Computed values

At the DFT (PBEsol) level, Hf2RuAl3 (space group P63/mmc) shows an atomic volume of 16 Å³/atom. At the vdW-DF3-opt2 level, Rh7Ag (space group Fm-3m) (+1.2% biaxial strain in the (001) plane) shows an atomic volume of 14 Å³/atom. At the HSE06 hybrid DFT level, KSbSeTe (space group R3m) shows an atomic volume of 32 Å³/atom. At the PET-MAD-S 1.6 (machine-learned potential) level, WMoRuCu (space group Pmm2) (at 2.5 GPa) shows an atomic volume of 14 Å³/atom. At the BEEF-vdW level, HgS (space group R3m) shows an atomic volume of 28 Å³/atom. As measured, HgS (F-43m) has a volume of 25.05 Å³/atom (diffraction). According to PET-OMat-S (machine-learned potential), Ca₂PtNi₃P₄ (space group P4̄m2) has an atomic volume of 15 Å³/atom. According to DFT (PBEsol), Ag₂HgGeSSe₃ (space group Cm) has an atomic volume of 25 Å³/atom. According to r2SCAN meta-GGA, TiPdNiAl (space group P-6m2) has an atomic volume of 14 Å³/atom. At the r2SCAN+rVV10 level, C₂₀H₁₆Br₂ (space group P1̄) (-1.6% biaxial strain in the (001) plane) shows an atomic volume of 10 Å³/atom. In experiments on unstrained C20H16Br2 (P-1), the volume is 10.60 Å³/atom (133 K, diffraction). According to LAK, bismuth scandate (space group R3m) has an atomic volume of 15 Å³/atom. In experiments on BiScO3 (C2), the volume is 13.73 Å³/atom (diffraction). At the DFT-LDA level, SeO3 (space group Cmcm) (remark: doubtful: it relaxed to a cell whose proportions differ from the given one's by over 8%) shows an atomic volume of 15 Å³/atom. In experiments on SeO3 (P-421c), the volume is 15.32 Å³/atom (diffraction). At the HSE06 hybrid DFT level, K₄Cu₂AsSb (space group Amm2) (-3% uniaxial strain along [100]) shows an atomic volume of 30 Å³/atom. At the SevenNet-0 (machine-learned potential) level, Gd₄PdO₇ (space group C2/m) shows an atomic volume of 14 Å³/atom. According to DFT-LDA, Ca₄SSe₃ (space group Cmmm) has an atomic volume of 24 Å³/atom. According to optB88-vdW, TaRh (space group P2₁/m) has an atomic volume of 16 Å³/atom. According to r2SCAN meta-GGA, Y6N5F (space group C2/m) (+2% biaxial strain in the (001) plane) has an atomic volume of 15 Å³/atom. According to PET-OMat-S (machine-learned potential), FeCu₂Co₂Pt₄ (space group Cm) has an atomic volume of 14 Å³/atom. At the DFT (PBEsol) level, TlScF₆ (space group R3̄) shows an atomic volume of 16 Å³/atom. According to DFT (PBEsol), PtCo₂CuRuAl₅ (space group Cm) (+1.5% uniaxial strain along [010]) has an atomic volume of 14 Å³/atom. According to DFT (PBEsol), ErAuCu4 (space group F-43m) has an atomic volume of 14 Å³/atom. According to r2SCAN meta-GGA, Ga₂BN₃ (space group Imm2) (at 7.5 GPa) has an atomic volume of 9 Å³/atom. According to r2SCAN+rVV10, Si₉C₇ (space group R3m) (at 2 GPa) has an atomic volume of 11 Å³/atom. At the r2SCAN meta-GGA level, HfZr₂Pt₄Bi₄ (space group Fmm2) shows an atomic volume of 25 Å³/atom. According to r2SCAN meta-GGA, TiV₂NbO₈ (space group P2/m) has an atomic volume of 11 Å³/atom.